First-principles data

MgCdZnTe3 (R3m) / r2SCAN / electron effective mass 0.14 m0
Al2GaAs3 (No. 156), under biaxial strain of +2% in the (10-10) plane / PBEsol / E(ε) − E(0) 7.842 meV/atom / mean in-plane normal stress in the tension-positive convention 2.735 GPa
Ir2RhAl3 (Cmmm), +1% biaxial strain in the (001) plane / MACE-MPA-0 (machine-learned potential) / E(ε) − E(0) 2.864 meV/atom / mean in-plane normal stress in the tension-positive convention 3.368 GPa
ZnCu6Pt (No. 123) / HSE06 / density of electronic states g(E) within roughly 0.2 eV on either side of the Fermi level 0.232 states/eV per atom
YLa2O3 (No. 164) / MACE-MPA-0 (machine-learned potential) / average volume per atom 15.9 Å³/atom
B20 RuGe (No. 198), uniaxially strained by -0.5% along [110] / PBEsol / E(ε) − E(0) 0.272 meV/atom / tension-positive uniaxial stress -1.244 GPa
Zn4AsPN6 (Cm) / PBEsol / lowest optical phonon frequency at Γ (imaginary shown as negative) 123.7 1/cm / mean high-frequency relative permittivity 5.881 / zero-frequency electronic refractive index (directional average) 2.425
NbGaO4 (No. 216), uniaxially strained by -0.75% along [110] / N12 / static dielectric constant ε_0 4.4
AlInTiY (No. 99), fixed YScInAl cell / MS-B86bl / net spin moment 0.28 μB/atom
Sc3CdN (No. 221) / RPA@r²SCAN (remark: doubtful: it includes the strain energy of another functional's geometry) / formation energy per atom -1.03 eV/atom
HfLi2Sr2Se5 (No. 12), under biaxial strain of -0.5% in the (001) plane / PET-OMAD-S (machine-learned potential) / E(ε) − E(0) 0.331 meV/atom / mean in-plane normal stress in the tension-positive convention -0.462 GPa
Ga2In3N4As (No. 160) / PBEsol (remark: without LO-TO splitting) / highest Γ-point phonon frequency 639 1/cm
AlSb (No. 136) / HISS / calculated E_gap 1.57 eV; vs experiment: AlSb (phase not stated): band gap = 1.6 eV (indirect, conduction minimum near X)
ZrInSn (Cmcm) / PBEsol / lowest optical phonon frequency at Γ (imaginary shown as negative) 66.40 1/cm
Cr7Nb (No. 139) / r2SCAN (remark: without LO-TO splitting) / highest Γ-point phonon frequency 339 1/cm
Zn4BeSeTe4 (No. 44), biaxially strained by +1.5% in the (100) plane, cell otherwise fixed / PBEsol+U / calculated smallest direct gap 1.397 eV
Al3GaAs3Sb (No. 156) / r2SCAN / average volume per atom 24.4 Å³/atom
half-Heusler LiZnAs (F-43m), at 3 GPa / HSE06 / calculated E_gap 1.61 eV; vs experiment: LiZnAs (F-43m) at ambient pressure: band gap = 1.5 eV (direct)
monoclinic NO2 (P21/c), at 4 GPa / PBEsol+D3 / average volume per atom 10.3 Å³/atom; vs experiment: NO2 (P21/c) at ambient pressure: volume = 13.54 Å³/atom (228 K, diffraction)
Cd3Cu (P4/mmm) / HSE06 / calculated E_gap 0.00 eV
Cu2MgPd3 (No. 164), fixed Pd3AgCu2 cell / r2SCAN / density of electronic states g(E) within roughly 0.2 eV on either side of the Fermi level 0.399 states/eV per atom / isotropically averaged Drude plasma energy 6.551 eV / in-plane Drude plasma frequency 6.799 eV / free-carrier plasma energy in the c direction 6.023 eV / directionally averaged resistivity–mean free path product 9.297 10⁻¹⁶ Ω m² / basal-plane ρλ 8.136 10⁻¹⁶ Ω m²
TiBr2 (No. 160) / PBEsol+DMFT / maximum long-time d-shell magnetic moment in the paramagnetic phase 0.030 Bohr magnetons / max. instantaneous d moment 1.603 Bohr magnetons
AlGaLi2O4 (No. 82) / HSE06 / calculated smallest direct gap 6.058 eV
HfTaW2Si2 (Fmm2) / r²SCAN+SOC / density of electronic states g(E) within roughly 0.2 eV on either side of the Fermi level 0.661 states/eV per atom
orthorhombic PtGe, under biaxial strain of +3% in the (001) plane / PET-OMat-S (machine-learned potential) (remark: without LO-TO splitting) / highest Γ-point phonon frequency 231 1/cm
TiZr5N6 (No. 164) / HISS / calculated E_gap 0.00 eV
ZnCoCa2O2Se2 (No. 156) / r2SCAN (remark: not the ground state) / average volume per atom 18.5 Å³/atom
3R-CuCNS / RPA@r²SCAN / formation energy per atom 0.13 eV/atom
Nb2RuAg (P4/mmm) / PET-OMat-S (machine-learned potential) / lowest optical phonon frequency at Γ (imaginary shown as negative) 109.3 1/cm
BiAlCdS (No. 160) / AK13 / electron effective mass 0.14 m0
CuAu-ordered InAgSe2 / r2SCAN / calculated smallest direct gap 0.168 eV; vs experiment: InAgSe2 (I-42d): band gap = 1.18 eV
Pb2MgSe3 (No. 164), under biaxial strain of -1.2% in the (0001) plane / PBEsol (remark: doubtful: the gap is so narrow that the bands may be crossed or inverted) / calculated E_gap 0.13 eV